First-principles data

Compound	Space group	Case	experiment	Theory	Result
Rh4Si3As	Pm	-	-	r2SCAN+rVV10	density 8.38 g/cm³; energy above competing phases 20 meV/atom; cohesive energy 5.88 eV/atom; states at Fermi level 0.19 per eV per atom
Sr2LaIrO6	R-3	-	-	DFT-r2SCAN	bulk modulus 130 GPa
C18S2F10	P-1	-	-	r2SCAN+D4	theoretical least direct gap 2.35 eV
MgBeSi2P4	I-4	-	-	diffusion Monte Carlo on cohesion (with LDA's fixed nodes, against r2SCAN)	correction by diffusion Monte Carlo to the cohesive energy -0.05 eV per atom
Th3GeSi	Cmmm	-	-	DFT-r2SCAN	bulk modulus 90 GPa
SrBiFeTiO6	Pc	-	-	r2SCAN+U	formation energy -2.5 eV/atom
Heusler MgNi2In	Fm-3m	(110) surface, no spin	-	DFT-r2SCAN	surface energy 1.2 J/m2
Mn3Ir5	Cmmm	-	-	PBEsol+DMFT at 600 K with a fixed double counting, paramagnetic	paramagnet's gap by DMFT 0.0 eV; largest instantaneous local moment along one axis by DMFT 3.38 μB; lasting local moment by DMFT 3.08 μB
InMo3Se3	P63/m	-	-	DFT-r2SCAN	bulk modulus 40 GPa
half-Heusler yttrium palladium bismuthide	-	no spin	-	DFT-r2SCAN	formation energy -1.1 eV/atom
Th2C2As	C2/c	-	-	r2SCAN, quasi-harmonic to first order	mean linear thermal expansion at 300 K by r2SCAN 6.3 10⁻⁶/K; mean linear thermal expansion from 300 to 1000 K by r2SCAN 6.6 10⁻⁶/K; mean Grüneisen parameter at 300 K by r2SCAN 1.18; thermal pressure coefficient at 300 K by r2SCAN 1.98 MPa/K
CsVOF3	Pbam	-	-	DFT-r2SCAN	formation energy -3.1 eV/atom
CuPt-ordered Ga0.5Al0.5As(11-20) surface	R3m	-	-	DFT-r2SCAN	ionization potential 5.4 eV
Ga2GeBi2	C2/m	-	-	r2SCAN+rVV10	formation energy 0.2 eV/atom
CaLaCrTiO6	Pc	(001) surface	-	r2SCAN+U	surface energy 1.4 J/m2
Zr2TiC2	C2/m	-	-	DFT-r2SCAN	volume 15 Å³/atom
Ti4ZnBi2	I4/mcm	-	-	r2SCAN+DMFT at 600 K with a fixed double counting, paramagnetic	paramagnet's gap by DMFT 0.0 eV; mass enhancement by DMFT 1.45; electronic heat capacity coefficient γ by DMFT, per formula unit 32.9 mJ/(mol K²); largest instantaneous local moment along one axis by DMFT 1.70 μB; paramagnet's largest lasting local moment along one axis by DMFT 0.45 μB
Na3BP2	P21/c	-	-	DFT-HSE06	theoretical least direct gap 2.78 eV
ordered CuAlTe1.5S0.5(001) surface	C2	-	-	DFT-r2SCAN	surface energy 0.4 J/m2
corundum-type In2O3	R-3c	-	In2O3 (cubic, Ia-3): band gap 2.8 eV (direct)	DFT-HSE06	theoretical least direct gap 2.74 eV
Ti6Ga2C	P4/mmm	-	-	DFT-PBEsol	shear modulus 81 GPa; Young's modulus 205 GPa
Sr2PF	Pmmn	-	-	DFT-r2SCAN	formation energy -2.4 eV/atom
lithium manganese dioxide	Pmmn	-	ordered moment 3.69 μB (for Mn, at 11 K, by neutron diffraction, on a powder)	r2SCAN+U	largest atomic moment 3.27 μB; magnetisation 0.00 T; lead of parallel spins over the best other order -93 meV per magnetic atom
La3CuSiS7(10-10) surface	P63	-	-	DFT-r2SCAN	ionization potential 5.6 eV
GaTeCl	Pnnm	-	-	r2SCAN+rVV10	magnetic moment 0.0 μB/atom
SrV4O10	P-1	-	-	DFT-HSE06	theoretical least direct gap 2.77 eV; density 3.89 g/cm³; energy above competing phases -7 meV/atom
PdCu3Au4(102) surface	P4/mmm	-	-	DFT-r2SCAN	work function 4.8 eV
wollastonite-type calcium metagermanate	-	-	-	G0W0@r2SCAN, before the exciton	theoretical band gap by G0W0, before the exciton 6.60 eV
scheelite-type LiBiF4	-	-	-	r2SCAN+rVV10	bulk modulus 82 GPa
copper zinc silicon selenide	I-4	-	-	r2SCAN+rVV10	bulk modulus 75 GPa
Ta6Mo5Mn	Immm	-	-	DFT-r2SCAN	formation energy -0.2 eV/atom
BaSr2O3	Fddd	-	-	DFT-r2SCAN	formation energy -2.9 eV/atom